compound  symmetry  theory  remark  calculated band gap [eV]  experimental value
Rb$_{2}$BiTaO$_{6}$  R$\bar{3}$m  HSE06  -  0.72  -
TmOCl  P4/nmm  PBE  4f levels left out  4.82  -
Na$_{2}$MnGeO$_{4}$  Pc  HSE06  -  3.30  -
KLaPtO3  Pmmn  HSE06  -  1.70  -
GeReO$_{4}$  I4$_{1}$md  HSE06  -  1.22  -
Sr$_{3}$Si$_{2}$As$_{4}$  C2/c  PBE  -  0.93  -
sulvanite Cu$_{3}$VS$_{4}$  P$\bar{4}$3m  HSE06  -  2.03  band gap 1.55 eV (powder, optical spectroscopy)
NaLa2TaO6  R3  HSE06  -  5.88  -
Ba$_{2}$YAg$_{5}$S$_{6}$  C2/m  HSE06  -  2.24  -
RbGaS3  P21/c  HSE06  -  3.54  -
U$_{4}$O$_{4}$Te$_{3}$  I4/mmm  r2SCAN  -  0.00  -
LuSBr  Pmmn  HSE06 with spin-orbit coupling  -  3.70  -
BaRu2O6  P-31m  HSE06  -  2.20  -
calcium zinc oxysulfide  P6$_{3}$mc  HSE06  -  4.04  band gap 3.7 eV (experimental value quoted from Sambrook et al. 2007)
Si2SeS3  P2221  r²SCANh  -  3.81  -
AuSn$_{2}$P$_{2}$  R$\bar{3}$m  r2SCAN  -  0.00  -
LiAlSeBr2  C222  HSE06  -  4.76  -
Tl2IBr  I41/amd  HSE06  -  2.72  -
Cs3Mo2F9  R3m  PBE  -  2.00  -
Au$_{2}$SbS$_{2}$  C2/m  HSE06  -  1.24  -
Tl$_{2}$Lu$_{3}$AsTe$_{4}$  R$\bar{3}$m  r²SCAN+rVV10  -  0.00  -
KLiBeTe$_{2}$  I$\bar{4}$m2  GW (G0W0 from r²SCAN)  -  3.70  -
SrLaTaO$_{5}$  C2  HSE06  -  5.29  -
Rb$_{6}$PtS$_{2}$  Immm  HSE06  -  2.76  -